DFT (PBE) predicts that α-GeTe (space group R3m) (at 4 GPa) has a cell length a of 4.134 Å, a unit-cell parameter c of 10.32 Å, a calculated density of 6.529 g/cm3, a mean nearest-neighbour distance of 2.824 Å, a shortest Ge nearest-neighbour distance of 2.824 Å and a distance from Ge to its farthest first-shell neighbor of 2.824 Å. In the lab, GeTe (R3m) at ambient pressure shows a = 4.16, c = 10.677 Å (powder XRD) and a density of 6.2 g/cm³. DFT (PBEsol) predicts that NiAl7 (space group P-6m2) (+1.5% biaxial strain in the (0001) plane) has a cell length a of 2.872 Å, a unit-cell parameter c of 17.41 Å, a calculated density of 3.305 g/cm3, a mean nearest-neighbour distance of 2.689 Å, a shortest Al nearest-neighbour distance of 2.443 Å and a distance from Al to its farthest first-shell neighbor of 2.872 Å. DFT (PBEsol) predicts that LaLuTaNbO8 (space group P2) (-2% biaxial strain in the (010) plane) has an average volume per atom of 12.4 Å³/atom. DFT (PBE) gives Cs2AgGaF6 (space group Fm-3m) a computed minimum direct energy gap of 2.612 eV. DFT-LDA gives Al2AsSb (space group #160) (-0.75% equibiaxial strain in (0001)) a cell length a of 4.131 Å, a unit-cell parameter c of 20.52 Å, a calculated density of 4.117 g/cm3, a mean nearest-neighbour distance of 2.496 Å, a shortest Al nearest-neighbour distance of 2.448 Å and a distance from Al to its farthest first-shell neighbor of 2.643 Å. DFT (PBEsol) gives a freestanding sheet of SnZrF6 (in-plane strain: +1%, biaxial) an ionisation energy of 7.04 eV. DFT (PBE) gives CoAl3 (space group Pm-3m) (+1.5% uniaxial strain along [111]) a lowest zone-center optical phonon frequency (negative if imaginary) of 110.7 1/cm. PET-OMat-S (machine-learned potential) gives W3MoSi8 (space group C2/m) (+1.5% biaxial strain in the (010) plane) an E_strained − E_unstrained of 9.625 meV/atom and a mean in-plane stress (negative in compression) of 7.268 GPa. PBEsol+U predicts that CuAlAsCl (space group R3m) (-2.4% biaxial strain in the (0001) plane) has a hole conductivity effective mass (directional harmonic mean) of 0.292 m₀, an E_strained − E_unstrained of 9.836 meV/atom and a mean in-plane stress (negative in compression) of -3.102 GPa. MACE-MPA-0 (machine-learned potential) gives Mg3Zn5O8 (space group #156) (P3m1 site ordering, fraction of unlike pairs = 12%) a ΔE_f of -2.02 eV/atom. HSE06 hybrid DFT predicts that ZrTi3O8 (space group #8) (P = 10 GPa) has a computed minimum direct energy gap of 4.746 eV. r2SCAN meta-GGA gives MnFe2Co (space group P2/m) (+1% biaxial strain in the (001) plane) a D(E) averaged from about 0.2 eV below to about 0.2 eV above E_F of 0.543 states/eV per atom, an average electron speed at the Fermi level of 3.767 10⁵ m/s, a spin polarisation of the electronic states near the Fermi level of -40.83 % and a maximum local spin moment of 3.245 μ_B.